Q: What does rev-vdW-DF2 give for Y4AlGaN6 (C2/m)?
A: The volume is 12.9 Å³/atom.

Task: estimate the HSE06 result for InGaAlN3 (Cm).
Answer: volume 12.2 Å³/atom

Q: What does r2SCAN give for ordered CuIn0.5Ga0.5Te2 (I-42m) (biaxially strained by +1% in the (001) plane)?
A: The lowest optical phonon at the zone centre (negative if imaginary) is 51.73 cm⁻¹.

Task: estimate the r²SCAN+rVV10+SOC result for ZnCu2Au (I4/mmm).
Answer: volume 13.3 Å³/atom

Q: What does PBEsol give for SnSc2O (R-3m) (remark: doubtful)?
A: The Drude plasma energy (along c) is 2.779 eV and the resistivity times mean free path, ρλ (along c) is 35.67 10⁻¹⁶ Ω m².

Q: What does HISS+SOC give for IrGe2 (I4/mcm)?
A: The lowest optical phonon at the zone centre (negative if imaginary) is 76.28 cm⁻¹.

Q: What does rVV10 give for ordered Sn0.125Si0.875 (P-4m2) (biaxially strained by +0.5% in the (001) plane)?
A: The energy relative to the unstrained cell is 0.466 meV/atom and the mean in-plane stress, positive in tension is 0.709 GPa.

Q: What does PBEsol give for AgGaCl3Br (P1)?
A: The shear modulus (Hill average) is 2.97 GPa, the Young's modulus (Hill average) is 7.58 GPa, the Poisson's ratio (Hill average) is 0.278, the longitudinal speed of sound in a polycrystal is 1.683 km/s and the transverse speed of sound in a polycrystal is 0.933 km/s.

Q: What does HSE06 give for HfInPd2 (Cmmm)?
A: The calculated band gap is 0.00 eV.
Measurements on HfInPd2 (Heusler, Fm-3m) find a band gap of 0 eV (a metal, no gap).

Q: What does PBEsol give for Ga2ZnLa (R-3m)?
A: The bulk modulus is 73 GPa.

Task: estimate the r²SCAN+D3(BJ)-ATM result for AlCuS2 (P6_3/mmc) (ε_[11-20] = +1.2%, uniaxial) (remark: without LO-TO splitting).
Answer: highest zone-center phonon 506 cm-1
In the lab, unstrained AlCuS2 (I-42d) shows a highest zone-centre phonon of 446 cm⁻¹ (single crystal, 300 K, Raman scattering).

Q: What does rVV10 give for V2O5 (P-1) (-2% uniaxial strain along [100])?
A: The volume is 13.0 Å³/atom.
Experiment gives unstrained V2O5 (Pmmn) a volume of 12.91 Å³/atom (diffraction).